At the r2SCAN+U level, NaMnSi2O6 (space group C2/c) shows an atomic volume of 10.6 Å^3/atom. Experiment gives NaMnSi2O6 (C2/c) a volume of 10.60 Å³/atom (diffraction).

According to DFT (r2SCAN), Mo3Se3Br (space group R-3) has an atomic volume of 22.8 Å^3/atom.

At the DFT (r2SCAN) level, Mn3Fe3Cu2 (space group Pmmm) shows an atomic volume of 12.6 Å^3/atom.

At the rev-vdW-DF2 level, 1T-titanium disulfide (spin polarization neglected) shows an atomic volume of 18.8 Å^3/atom. Measurements on TiS2 (P-3m1) find a volume of 18.96 Å³/atom (diffraction).

At the r2SCAN+rVV10 level, cadmium hexafluorozirconate (CdZrF6) (space group R-3) (spin polarization neglected) shows an atomic volume of 15.0 Å^3/atom.

At the DFT (r2SCAN) level, Pt2Si2Sb (space group P63/mmc) shows an atomic volume of 18.0 Å^3/atom.

According to DFT (r2SCAN), Sr2GeN2 (space group Cmce) has an atomic volume of 18.8 Å^3/atom. In the lab, Sr2GeN2 (P42/mbc) shows a volume of 18.74 Å³/atom (diffraction).

At the HSEsol level, Y2Ti3O9 (space group Pnma) shows an atomic volume of 11.4 Å^3/atom.

At the hybrid DFT (HSE06) level, silver plumbite (Ag2PbO2) (space group C2/c) shows an atomic volume of 18.4 Å^3/atom. Experimentally, it has a volume of 17.34 Å³/atom (diffraction).

At the DFT (r2SCAN) level, tantalum arsenide (TaAs) (space group I41md) shows an atomic volume of 17.3 Å^3/atom.

According to r2SCAN+rVV10, La3Pd4 (space group R-3) has an atomic volume of 23.1 Å^3/atom.

According to DFT (r2SCAN), LiPdBi (space group F-43m) has an atomic volume of 21.1 Å^3/atom.

According to DFT (r2SCAN), CrBe7Sn8Sb16 (space group I-4) has an atomic volume of 28.7 Å^3/atom.

According to DFT (r2SCAN), SrCu2Ga (space group R-3m) has an atomic volume of 20.7 Å^3/atom. When it is measured, the volume is 20.96 Å³/atom (diffraction).

According to r2SCAN+rVV10, Co2Ir (space group Cm) has an atomic volume of 12.1 Å^3/atom.

According to DFT (r2SCAN), HfTiAl (space group P63/mmc) has an atomic volume of 18.1 Å^3/atom.